Simulation summary

La2Ni2SnSiP2 in P4mm by DFT-PBEsol → ΔEf -0.88 eV/atom
PbCdSTe in R3m by SCAN → CBM effective mass 0.38 mₑ
Hf6GaAs2 in P3 by SOGGA (remark: doubtful: it includes the strain energy of another functional's geometry) → ΔEf -0.75 eV/atom
Al3BAs4 in Cm, in the unit cell of Ga3BAs4 by DFT-PBEsol (remark: doubtful: two programs disagree under PBEsol) → Voigt-Reuss-Hill Poisson ratio ν_VRH 0.257
RuSi in P2_1/c by DFT-r2SCAN → density 8.271 g/cm³, mean nearest-neighbor separation 2.418 angstrom, lattice parameter a 4.584 angstrom, cell length b 4.633 angstrom, unit cell dimension c 5.418 angstrom, conventional-cell β 115.6 deg; vs expt.: RuSi (cubic): density = 8.246 g/cm³
Sn2TaZrO6 in R3m by OFR2 → density of electronic states g(E) within roughly 0.2 eV on either side of the Fermi level 0.489 states/eV per atom
Hf2TaSi2 in P4/mbm by OFR2 → ΔEf -0.80 eV/atom
hcp Sc in P63/mmc by BEEF-vdW → transverse acoustic velocity vT in polycrystalline form 3.251 km s⁻¹, ΘD (elastic) 370.5 K; vs expt.: transverse speed of sound = 3.07 km/s, Debye temperature = 359 K (hex, low-temperature value)
Sr2HFBr2 in P-4m2, in the unit cell of Ba2HFBr2 by DFT-HSE06 → calculated band gap 5.09 eV
Sn2STe in Amm2, on the lattice of Pb2STe by DFT (LDA) (remark: doubtful: the gap is so narrow that the bands may be crossed or inverted) → calculated band gap 0.11 eV
AuGeSb in F-43m, +2% [110] uniaxial strain by MS2 → calculated band gap 0.00 eV
Cu7Ag2 in P-31m by DFT-PBEsol → V/N 12.6 A^3/atom
CdZn2SeTe2 in P3m1 by DFT-PBEsol → V/N 28.1 A^3/atom
Ti3MoCo2Si2Ge in Amm2 by HSE12 (remark: doubtful: it includes the strain energy of another functional's geometry) → E − E(Pm ordering) 51.10 meV atom⁻¹
ScF3 in P63/mmc, on the lattice of YF3 by BEEF-vdW (remark: doubtful) → CBM effective mass 4.39 mₑ
famatinite (Cu3SbS4), -1.6% [110] uniaxial strain by DFT-r2SCAN → V/N 19.2 A^3/atom; vs expt.: unstrained Cu3SbS4 (I-42m): volume = 19.55 Å³/atom (diffraction)